{"formula": "HfAgGa", "sg": "P-6m2, No. 187", "xc": "r2SCAN", "resistivity times mean free path along worst axis [×10⁻¹⁶ Ω m²]": 18.7}
{"formula": "Ni2CoAl", "sg": "F-43m, No. 216", "xc": "r2SCAN", "formation energy [eV per atom]": -0.3}
{"formula": "Zn3Mn3(AsO4)4", "sg": "P21/c, No. 14", "xc": "r2SCAN+U", "volume [Å³ per atom]": 13}
{"formula": "Ba2CuWO6", "sg": "I4/mmm", "xc": "r2SCAN+U", "Neel temperature [K]": 37, "mean field temperature [K]": 79, "Curie Weiss temperature [K]": -79, "magnon bandwidth [meV]": 41, "fastest magnon speed [km/s]": 35, "expt.": "Ba2CuWO6 (I4/m): Néel temperature 28 K (by muon spin rotation, on a powder)"}
{"formula": "hexagonal MnNiGe", "xc": "r2SCAN", "electrons per atom (filled shells, Ge 4p)": 3.3, "band centre from the Fermi level (filled shells, Ge 4p) [eV]": -4.37}
{"formula": "Zr2Nb2Pd", "sg": "I4/mmm, No. 139", "xc": "r2SCAN", "interband ε2 (3 eV)": 15, "interband ε2 (5 eV)": 14}
{"formula": "SrSb2O4", "sg": "C2/m, No. 12", "xc": "r2SCAN+rVV10", "electron mass (along c) [m_e]": 0.97, "electron mass (along b) [m_e]": 1.2, "electron mass (normal to the bc plane) [m_e]": 6.9}
{"formula": "KMnAsCl6", "sg": "P312", "xc": "r2SCAN+U+rVV10", "formation energy [eV per atom]": -1.4}
{"formula": "Hf3NiPd3As4", "sg": "Pm, No. 6", "xc": "r2SCAN", "states at the Fermi level [per eV per atom]": 0.080}
{"formula": "Ba2Rh3AgBi4", "sg": "P-4m2, No. 115", "xc": "r2SCAN+rVV10", "plasma frequency [eV]": 3.74, "rms Fermi velocity [×10⁵ m/s]": 4.64, "resistivity times mean free path [×10⁻¹⁶ Ω m²]": 16.9, "lowest plasma frequency [eV]": 2.69, "highest plasma frequency [eV]": 4.17, "resistivity times mean free path along best axis [×10⁻¹⁶ Ω m²]": 13.8}
{"formula": "NaIn(SeO4)2", "sg": "C2/m, No. 12", "xc": "HSE06", "calculated band gap [eV]": 4.5}
{"formula": "Yb2PI", "sg": "R-3m", "xc": "r2SCAN+rVV10", "electrons per atom (filled shells, Yb 5d)": 1.7, "electrons per atom (filled shells, Yb 4f)": 13.8, "band centre from the Fermi level (filled shells, Yb 4f) [eV]": -0.20, "electrons per atom (filled shells, P 3p)": 3.9, "band centre from the Fermi level (filled shells, P 3p) [eV]": -2.83, "electrons per atom (filled shells, I 5p)": 5.1}
{"formula": "LiCrUSe4", "sg": "Imma, No. 74", "xc": "r2SCAN", "formation energy [eV per atom]": -1.3}
{"formula": "V4Mo3Pd", "sg": "P4/mmm, No. 123", "xc": "r2SCAN", "calculated band gap [eV]": 0.0}
{"formula": "RbNpSnTe3", "sg": "P21/m, No. 11", "xc": "r2SCAN+rVV10", "field gradient Vzz (Rb) [×10²¹ V/m²]": -1.91, "field gradient's asymmetry (Rb)": 0.70, "quadrupole coupling size (Rb) [MHz]": 6.18, "highest NQR line (Rb) [MHz]": 3.33, "field gradient Vzz (Sn) [×10²¹ V/m²]": -8.89, "field gradient's asymmetry (Sn)": 0.42}
{"formula": "MnNiRh4Ga2", "sg": "P4/mmm, No. 123", "xc": "r2SCAN", "formation energy [eV per atom]": -0.6}
{"formula": "CaLa3Rh4O12", "sg": "Pm", "xc": "r2SCAN", "states at the Fermi level [per eV per atom]": 0.35}
{"formula": "Hf6AuSb2", "sg": "P-62m, No. 189", "xc": "r2SCAN", "interband ε2 (0.5 eV)": 34, "interband ε2 (0.75 eV)": 30, "interband ε2 (1 eV)": 27, "interband ε2 (1.25 eV)": 28, "interband ε2 (1.5 eV)": 29, "interband ε2 (2 eV)": 20}
{"formula": "La5Pt2Sn", "sg": "I4/mcm, No. 140", "xc": "r2SCAN", "hydrostatic bulk modulus [GPa]": 52.7}
{"formula": "Zr6Ni16Ga7", "sg": "Fm-3m", "xc": "r2SCAN", "colour CIELAB (L*)": 81, "colour CIELAB (a*)": 2, "colour CIELAB (b*)": 4, "colour CIELAB (C*)": 4}
{"formula": "europium hafnate pyrochlore", "xc": "r2SCAN", "sizes of spin moments (with spin-orbit coupling, Eu) [μB]": 5.96, "net spin moment (with spin-orbit coupling) [μB per formula unit]": 11.96}
{"formula": "Sc2ZrRu2", "sg": "Cmmm, No. 65", "case": "99Ru Mössbauer parameters", "xc": "r2SCAN", "isomer shift against Ru metal (Ru) [mm/s]": 0.03, "quadrupole coupling (Ru) [mm/s]": 0.35, "field gradient Vzz (Ru) [×10²¹ V/m²]": 4.50, "field gradient's asymmetry (Ru)": 0.33}
{"formula": "BiGeSbO6", "sg": "P312, No. 149", "xc": "r2SCAN", "bulk over shear modulus": 2.13, "longitudinal sound speed [km/s]": 5.98, "transverse sound speed [km/s]": 3.21, "mean sound speed [km/s]": 3.59, "Debye temperature [K]": 457, "minimum lattice thermal conductivity [W/(m K)]": 1.3}
{"formula": "ZnMnSi2O6", "sg": "C2/c, No. 15", "xc": "HSE06", "sizes of the largest moments within atomic spheres (Mn) [μB]": 4.24}